DFT results

Task: estimate the PET-MAD-S 1.6 (machine-learned potential) result for In2Al3P5 [Imm2].
Answer: volume per atom 22.4 Å^3/atom

Task: estimate the LAK result for MgZrIrIn [F-43m] (+3% biaxial strain in the (001) plane).
Answer: strain energy 13.03 meV atom⁻¹ and average in-plane stress (tensile positive) 3.792 GPa

Q: What does r2SCAN give for tetragonal InTlK2Cl8 [I-4]?
A: The average electronic part of the relative permittivity is 2.750, the zero-frequency electronic refractive index (directional average) is 1.658 and the signed birefringence (nε − nω) is -0.011.

Q: What does LDA give for alpha-PbO2-type GeO2 [Pbcn]?
A: The computed band-gap energy is 2.07 eV.
Experimentally, GeO2 (rutile, P42/mnm) has a band gap of 4.68 eV (10 K, optical absorption).

Q: What does MACE-MPA-0 (machine-learned potential) give for rhombohedral AgAu2Si [R-3m] (remark: doubtful: it relaxed to a cell whose proportions differ from the given one's by over 8%)?
A: The frequency of the lowest Γ-point optical mode (negative values denote imaginary frequencies) is 62.41 1/cm.

Task: estimate the r2SCAN result for L12 Rh3Ti (uniaxially strained by +1.5% along [111]).
Answer: volume per atom 14.1 Å^3/atom
Experiment gives unstrained Rh3Ti (Pm-3m) a volume of 13.96 Å³/atom (diffraction).

Q: What does RPA@r2SCAN give for tetragonal MoTiSi4 [P4/mmm]?
A: The ΔHf is -0.36 eV atom⁻¹.

Task: estimate the RS-DDH result for orthorhombic AlIn2ScN4 [Cmmm] (external pressure of 1.5 GPa).
Answer: computed band-gap energy 2.05 eV

Task: estimate the PBEsol+SOC result for HfRu2Cd [P4/mmm].
Answer: density of states N(E) averaged over approximately EF ± 0.2 eV 1.046 states/eV per atom, highest spin moment of any atom 0.269 Bohr magnetons and maximum on-site orbital magnetic moment (absolute value) 0.022 Bohr magnetons

Task: estimate the HSEsol+SOC result for hexagonal NbTi5 [P-62m].
Answer: computed band-gap energy 0.00 eV

Task: estimate the r2SCAN result for orthorhombic AlWS4 [Cmmm].
Answer: ΔHf -0.69 eV atom⁻¹

Q: What does r2SCAN give for monoclinic Au8Pt2NbTa [C2/m]?
A: The crystallographic density Dx is 18.16 g cm⁻³, the mean nearest-neighbor separation is 2.830 Å, the lattice parameter a is 8.149 Å, the lattice constant b is 7.876 Å, the c-axis lattice parameter is 6.702 Å and the cell angle beta (conventional cell) is 107.7 deg.